* WMoSe4 (P-6m2), neutral Se-on-W antisite, 24-atom cell: optB86b-vdW calculated largest energy gap near the Fermi level 0.326 eV, calculated HOMO-LUMO gap 0.000 eV; vs measured: Mo0.5W0.5Se2 (monolayer, P63/mmc): optical gap = 1.57 eV (monolayer, 300 K, photoluminescence)
* TaNbO2S2 (Cm), sheet, 1 layer: DFT-PBE E_vac − EF 6.10 eV
* Re2Al (I4/mmm), neutral Re-site vacancy, supercell size: 27 atoms: DFT-PBEsol mean density of states in a window of roughly ±0.4 eV centred on EF 0.478 states/eV per atom
* Hf2ZrC3 (P-3m1): optB88-vdW (remark: doubtful: it includes the strain energy of another functional's geometry) formation energy from the elements -1.07 eV atom⁻¹
* yttrium orthoaluminate perovskite, (1 0 0) face, 8.0 Å thick film: DFT-PBEsol EA 2.81 eV
* SnSi4C3Ge2 (R3m), (11-20) face, 5.3 Å thick film: DFT-PBE mean density of states in a window of roughly ±0.2 eV centred on EF 0.226 states/eV per atom
* strontium disilicide (SrSi2) (P4132), (0 0 1) face, 8.1 Å thick film: DFT (LDA) (remark: doubtful: it includes the strain energy of another functional's geometry) surface energy γ 1.03 J/m²
* W2S3Se (P3m1), substitutional P on the S site (site 1 of 3), 16.7% P doping: DFT (LDA) (remark: doubtful) net magnetic moment of the simulation cell (spin only) 0.160 μ_B, largest on-site spin moment 0.099 μ_B
* silicon-II, (1 1 0) face, 6.8 Å thick film: DFT (LDA) (remark: doubtful: the k-mesh, or the interpolation on it, may be too coarse) mean density of states in a window of roughly ±0.2 eV centred on EF 0.445 states/eV per atom
* LiNbO3-type lithium tantalate, (11-20) face, 10.3 Å thick film: r2SCAN+D3(BJ) ionization energy 7.26 eV
* GaAl5P6 (Pmm2): PET-OMAD-S (machine-learned potential) volume per atom 20.4 Å^3/atom
* GaAl3O6 (R-3), (11-20) face, 4.8 Å thick film: PET-MAD-S 1.6 (machine-learned potential) surface energy γ 1.42 J/m²
* Bi2FeAlO6 (R3), Ge substituting for Bi (site 2 of 2), 1 in 8: DFT (LDA) (remark: not the ground state) net magnetic moment of the simulation cell (spin only) 19 μ_B, largest on-site spin moment 4.064 μ_B
* CdZnSSe (P3m1), (11-20) surface, 6.1 Å film: DFT (LDA) (remark: doubtful: it includes the strain energy of another functional's geometry) surface energy γ 0.40 J/m²
* Ge5STe4 (Cm), (0 1 0) face, 4.1 Å thick film: DFT (LDA) EA 4.25 eV
* Mg4SSe3 (P-6m2), (11-20) face, 11.1 Å thick film: PET-OMat-S (machine-learned potential) surface energy γ 0.40 J/m²